Comparing methods with experiment: lattice constant c

Nb9Co4Ge (I4/mcm): calculated: DFT-PBE 5.062 Å | experiment: 5.042 Å (diffraction)
Li2MnF6 (P-3m1): calculated: PBE+U 4.479 Å; DFT-PBEsol 4.379 Å | experiment: 4.59 Å (diffraction)
MgYCu (P-62m): calculated: DFT-r2SCAN 3.968 Å | experiment: 3.995 Å
YFe4Al8 (I4/mmm): calculated: DFT-PBEsol 4.982 Å; DFT-PBE 5.023 Å | experiment: 5.04 Å (CeMn4Al8 type (ordered ThMn12), X-ray diffraction); 5.045 Å (single crystal, single-crystal X-ray diffraction)